Calculated properties

| crystal | symmetry | system | theory | remark | enthalpy of formation [eV/atom] | expt. |
|---|---|---|---|---|---|---|
| 1T-CrTe2 | P-3m1 | sheet, 1 layer | MACE-MPA-0 (machine-learned potential) | doubtful: it includes the strain energy of another functional's geometry | -0.20 | - |
| GaAlSc₂O₆ | No. 8 | - | SevenNet-l3i5 (machine-learned potential) | - | -2.89 | - |
| Fe2CoPt2Ni3 | C2/m | - | MACE-MPA-0 (machine-learned potential) | - | -0.12 | - |
| strontium zirconate | No. 127 | - | MACE-MPA-0+D3(BJ) (machine-learned potential) | - | -3.47 | SrZrO3 (Pnma): formation enthalpy = -1767.3 kJ/mol (298 K) |
| ordered Hf₀.₅Zr₀.₅N | No. 164 | - | rev-vdW-DF2 | doubtful: it includes the strain energy of another functional's geometry | -2.03 | - |
| PtNiGe | Pmmn | - | PBEsol | - | -0.31 | - |
| AlYN₂ | No. 160 | - | PBE | - | -1.13 | - |
| SnCs₂GeBr₆ | No. 123 | - | r2SCAN | doubtful: it includes the strain energy of another functional's geometry | -1.40 | - |
| niobium dioxide | No. 12 | - | PBEsol | - | -2.64 | NbO2 (I41/a): formation enthalpy = -794.24 kJ/mol |
| InGaAlSb3 | Imm2 | - | LDA | doubtful: it includes the strain energy of another functional's geometry | -0.11 | - |
| 6R-calcium disilicide | - | - | PBE | - | -0.39 | formation enthalpy = -113.4 kJ/mol (6-layer polytype, powder, 298 K, Knudsen effusion mass spectrometry and microbalance) |
| Be₂Na₂RbCsF₈ | No. 143 | - | MS2 | - | -3.03 | - |
| Al₂GaB₂N₅ | No. 8 | - | PBEsol | - | -1.03 | - |
| ordered W₀.₅Mo₀.₅Te₂ | No. 8 | atomically thin sheet, 1-layer-thick film | LDA | doubtful: it includes the strain energy of another functional's geometry | -0.15 | - |
| MgV2O6 | C2/m | - | PBEsol | - | -2.51 | formation enthalpy = -2200.5 kJ/mol, or -2.5341 eV/atom (298 K) |
| BiSbSe₃ | No. 160 | atomically thin sheet, 1-layer-thick film | PBE+D3(BJ) | - | -0.26 | - |